Calculated properties

trigonal AlCuO<sub>2</sub> (P3m1) was studied in PBE+D3(BJ), where its avg. Fermi velocity v<sub>F</sub> equals 1.105 10⁵ m/s.

Within WC, hexagonal Pt<sub>5</sub>La (P6/mmm) is found to have a volume of 18.4 Å³/atom. In experiments on it, the volume is 18.42 Å³/atom (diffraction).